Calculated properties

compound	symmetry	case	theory	result	experiment
elpasolite Rb2NaAlF6	-	-	r2SCAN meta-GGA	optical dielectric constant calculated with r2SCAN 2.05	-
Hg3Te2Se	C2	-	r2SCAN meta-GGA	magnetization M 0.0 μ_B/atom	-
Tl2Se	#164	-	vdW-DF-cx	E_form -0.3 eV/atom	Tl2Se (phase not stated): formation enthalpy -94.1 kJ/mol (298.15 K)
Ba3Zr2O5(O2)2	Immm	-	r²SCAN+rVV10	V/N 15 Å³/atom	-
LaRe2Ni9	#166	-	r2SCAN meta-GGA	magnetization M 0.3 μ_B/atom	-
Ba4Fe2O7	#123	-	r²SCAN+U	E_form -2.5 eV/atom	-
GdAg4Zn	#216	-	r2SCAN meta-GGA	E_form -0.1 eV/atom	-
PtAu7In2	#12	spin-paired calculation	r2SCAN meta-GGA	crystallographic density Dx 16.71 g/cm^3; crystal binding energy relative to isolated atoms 3.59 eV/atom; density of states at the Fermi energy 0.258 per eV per atom	-
TlSe-type TlInS2	-	-	HSE06 hybrid DFT	computed lowest direct bandgap 1.49 eV	TlInS2 (monoclinic layered, C2/c): smallest direct gap 2.28 eV (300 K, optical measurements)
Ba3MgPa2O9	#8	-	r2SCAN meta-GGA	crystallographic density Dx 7.21 g/cm^3; energy relative to competing phases 11 meV/atom; crystal binding energy relative to isolated atoms 6.56 eV/atom	-
SrZn2OS2	#31	-	DFT (PBE)	magnetization M 0.0 μ_B/atom	-
AsTeI	#156	-	r²SCAN+rVV10	V/N 32 Å³/atom	-
RhPdAg2Cd4	#123	-	r²SCAN+rVV10	magnetization M 0.0 μ_B/atom	-
TmMn6GaGe5	#119	-	r2SCAN meta-GGA	V/N 16 Å³/atom	-
K2Ba4Nb2O9(O2)	P1	no spin	r2SCAN meta-GGA	V/N 17 Å³/atom	-
LiCaIr	#216	-	HSE06 hybrid DFT	computed lowest direct bandgap 0.96 eV	-